DFT results

| formula | symmetry | case | method | remark | result | measured |
|---|---|---|---|---|---|---|
| Zn₂AsBr | R3m | - | SevenNet-0 (machine-learned potential) | - | ΔE<sub>f</sub> -0.40 eV/atom | - |
| Ta<sub>3</sub>Mo<sub>2</sub>C<sub>5</sub> (tantalum molybdenum carbide) | C2/m | - | DFT (PBEsol) | - | unit-cell parameter a 10.35 Å; lattice parameter b 3.111 Å; cell length c 7.675 Å | - |
| (100) monoclinic gallium(III) oxide surface | - | film 17.9 angstroms in thickness | revPBE | doubtful: it includes the strain energy of another functional's geometry | γ<sub>surf</sub> 0.36 J/m² | - |
| ZrGeSi2N4O2 | P1 | - | SevenNet-0 (machine-learned potential) | - | Voigt–Reuss–Hill shear modulus 42.98 GPa; Young's modulus (Voigt–Reuss–Hill average) 112.1 GPa; max. Γ phonon freq. (computed cell) 936.9 cm-1; ΔH<sub>mix</sub> relative to GeSiN<sub>2</sub>O (Cm) and ZrSiN<sub>2</sub>O (Cm) 28.90 meV per atom; VRH Poisson's ratio 0.304; longitudinal wave velocity of the polycrystalline aggregate 6.455 km s⁻¹ | - |
| HgGeBr<sub>3</sub>Cl<sub>3</sub> | - | nanosheet | PBE+D3 | doubtful: it includes the strain energy of another functional's geometry | ΔE<sub>mix</sub> vs. isostructural 2D HgGeCl<sub>6</sub> and 2D HgGeBr<sub>6</sub> -8.050 meV per atom | - |
| MoSi<sub>4</sub>C<sub>5</sub> | P3m1 | - | LAK | doubtful: it includes the strain energy of another functional's geometry | ΔE<sub>f</sub> -0.04 eV/atom | - |
| Si<sub>2</sub>CGe | R3m | neutral point defect Si<sub>Ge</sub> (site 1 of 2), supercell of 32 atoms | rSCAN | - | N(E) within ~0.4 eV of E<sub>F</sub> 0.179 states/eV per atom | - |
| rock-salt lanthanum monotelluride | - | - | DFT (PBE) | - | unit-cell parameter a 6.488 Å | a = 6.422 Å (diffraction) |
| (11-20) δ1-molybdenum mononitride surface | - | film 4.3 angstroms in thickness | DFT (PBEsol) | doubtful: it includes the strain energy of another functional's geometry | γ<sub>surf</sub> 2.33 J/m² | - |
| Mg3ZnO4 | C2/m | (010) surface, 7.6 Å film | HSE06 hybrid DFT | - | IP 5.66 eV | - |
| ordered Sn<sub>0.25</sub>Si<sub>0.75</sub>C | P-43m | - | DFT (PBEsol) | - | ΔE<sub>f</sub> 0.07 eV/atom | - |
| Bi<sub>2</sub>Sb<sub>2</sub>SeS<sub>3</sub>Te<sub>2</sub> | Pm | nanosheet, 2-layer | PBE+D3(BJ) | - | electron effective mass m* 0.12 m₀ | - |
| Ge<sub>4</sub>SSe<sub>2</sub>Te | R3m | point defect As<sub>Se</sub> (site 1 of 2), 1 in every 8 substituted | vdW-DF2 | doubtful: it includes the strain energy of another functional's geometry | substitution energy 1.59 eV | - |
| Ga<sub>2</sub>InB<sub>2</sub>P<sub>5</sub> | I-4m2 | - | DFT (PBEsol) | - | harmonic mean of the directional hole effective masses 0.227 m₀; Voigt–Reuss–Hill shear modulus 63.30 GPa; Young's modulus (Voigt–Reuss–Hill average) 157.7 GPa; C11 192.4 GPa; C12 37.09 GPa | - |
| Fe-Co compound Fe<sub>9</sub>Co<sub>7</sub> | Pm-3m | - | DFT (PBEsol) | - | unit-cell parameter a 5.626 Å | - |
| PZT 50/50 | P4/mmm | - | DFT (PBEsol) | - | ρ<sub>calc</sub> 8.238 g/cm^3; avg. NN distance r<sub>NN</sub> 2.147 Å; unit-cell parameter a 5.680 Å; cell length c 4.058 Å; average nearest-neighbor distance around Pb (CN = 12) 2.850 Å | - |